DFT results

[BEEF-vdW] tetragonal CoUP2 (space group P4/nmm): D(E) averaged from about 0.2 eV below to about 0.2 eV above EF = 1.279 states/eV per atom, spin polarization near the Fermi level = 48.80 %, maximum spin magnetic moment on a single atom = 1.609 Bohr magnetons
[r2SCAN] tetragonal RhSc4Mg3 (space group P4/mmm): D(E) averaged from about 0.4 eV below to about 0.4 eV above EF = 0.772 states/eV per atom, spin polarization near the Fermi level = 11.31 %, maximum spin magnetic moment on a single atom = 0.315 Bohr magnetons
[r2SCAN] monoclinic Mo15Si2Sb10 (space group Cm), close pair: D(E) averaged from about 0.4 eV below to about 0.4 eV above EF = 0.521 states/eV per atom, pairwise interaction energy ΔE_int (positive = repulsive) = -0.079 eV
[r2SCAN] tetragonal AlFeO4(100) (space group I41md), 9.3 Å film (remark: not the ground state): magnetization M = 0.52 μB per atom
[PBEsol] tetragonal GaNiFe2 (space group I4/mmm): atomic volume = 11.3 Å³ per atom; vs measured: GaNiFe2 (Fm-3m): volume = 12.07 Å³/atom (diffraction)
[PBEsol+D3(BJ)-ATM] tetragonal SnAu8(100) (space group I4/mmm), 8.8 Å film: D(E) averaged from about 0.2 eV below to about 0.2 eV above EF = 0.314 states/eV per atom
[r2SCAN] Ir5Ge7 (space group I4mm), Ru substituting for Ir (5-fold site), 1 in 15: ΔE_sub = 0.36 eV
[r2SCAN] PdYMg, (001)-oriented film, about 13 Å thick (on the ordered crystal's own axes): vacuum work function = 3.12 eV
[SevenNet-l3i5 (machine-learned potential)] orthorhombic ZnCu2GeS2Se2 (space group Fmm2), neutral vacant S site, 32-atom cell, from the pure elements: E_form = 1.96 eV
[PET-OMat-S (machine-learned potential)] tetragonal Zr5Te4 (space group I4/m), substitutional Sc impurity at the Zr site (12-fold site), 1 in 15: ΔE_sub = 0.26 eV
[r2SCAN+rVV10] Ti2VC (space group P63/mmc), (11-20) surface, 4.4 Å film: surface formation energy = 2.58 J/m2
[LDA] monoclinic Sb2Te2Se3 (space group C2/m) (remark: doubtful: the cell and its end members may not have kept one structure): mixing energy relative to Sb2Te5 and Sb2Se5 in the C2/m structure = -7.123 meV/atom
[BLYP+D3] Cd3S2Se (space group Cc), (010) surface, 7.3 Å film: valence band maximum below the vacuum level = 5.57 eV
[r2SCAN+SOC] monoclinic Sn2Zn2Ba3 (space group C2/m), substitutional Hg impurity at the Zn site, 1 in 8: D(E) averaged from about 0.4 eV below to about 0.4 eV above EF = 0.549 states/eV per atom
[ωB97X] CuAgCdGeTe4 (space group C2): calculated band-gap energy = 4.54 eV
[HSE06] orthorhombic Zn2ZrSc(010) (space group Cmcm), 9.3 Å film: calculated band-gap energy = 0.00 eV
[HSE06] ferroelectric orthorhombic HfO2: lattice parameter along the a axis = 5.245 Å, b = 5.034 Å, length of lattice vector c = 5.061 Å
[r2SCAN] monoclinic ZnY6Te3S2 (space group C2/m), substitutional Se impurity at the S site, 1 in 6: lattice parameter along the a axis = 7.186 Å, b = 12.42 Å, length of lattice vector c = 7.418 Å, mean distance between the dopant and its 6 nearest neighbours = 2.907 Å, volume change per atom = 0.711 %
[EV93] rhombohedral NiBa3O4 (space group R-3c): maximum spin magnetic moment on a single atom = 1.312 Bohr magnetons
[r2SCAN] hexagonal Al4MgSr (space group P6/mmm): atomic volume = 22.4 Å³ per atom
[BLYP] monoclinic AlGa3InSb5(010) (space group Cm), 8.8 Å film (remark: doubtful: it includes the strain energy of another functional's geometry): surface formation energy = 0.32 J/m2
[HSE06] CsCl-type AlPd, substitutional W impurity at the Pd site, 1 in 16 (remark: doubtful): ΔE_sub = 2.68 eV
[r2SCAN] tetragonal InZn2AuLa (space group I-4m2), substitutional Mg impurity at the In site, 1 in 5: D(E) averaged from about 0.4 eV below to about 0.4 eV above EF = 0.617 states/eV per atom
[LDA+U+SOC] hexagonal Cd2Gd(11-20) (space group P6/mmm), 4.9 Å film (remark: doubtful: it includes the strain energy of another functional's geometry): surface formation energy = 1.15 J/m2
[MS0] Ag4Zr, (001)-oriented film, about 14 Å thick ({110} on the underlying cubic axes): vacuum work function = 3.45 eV
[r2SCAN] tetragonal AlAgZr2 (space group I4/mmm): atomic volume = 19.6 Å³ per atom
[LAK] tetragonal IrRu5W2 (space group I4/mmm): D(E) averaged from about 0.4 eV below to about 0.4 eV above EF = 0.734 states/eV per atom
[rev-vdW-DF2] hexagonal Pd6Ca2As3(10-10) (space group P-62m), 18.9 Å film: vacuum work function = 3.71 eV
[PBEsol] tetragonal SnTa3 (space group P4/mmm), substitutional As impurity at the Sn site, 1 in 8: ΔE_sub = -0.14 eV
[PBEsol] orthorhombic Co4Zr3Hf3Si6 (space group Amm2): D(E) averaged from about 0.4 eV below to about 0.4 eV above EF = 0.749 states/eV per atom
[MACE-MPA-0 (machine-learned potential)] tetragonal Pd3Pt5 (space group P4/mmm): Voigt–Reuss–Hill shear modulus = 58.10 GPa, Young's modulus (Voigt–Reuss–Hill average) = 159.8 GPa, elastic stiffness c11 = 325.7 GPa, elastic stiffness c12 = 135.4 GPa, elastic stiffness c13 = 187.8 GPa, elastic stiffness c33 = 256.6 GPa
[PBEsol] tetragonal CuMnV10Si4 (space group I-42m): calculated band-gap energy = 0.00 eV